Computed values

With GW (G₀W₀@PBE), we obtain for rock-salt SrTe (+2.4% biaxial strain in the (111) plane) a computed band gap of 2.7 eV. Measurements on unstrained SrTe (Fm-3m) find a smallest direct gap of 3.6 eV (optical spectroscopy).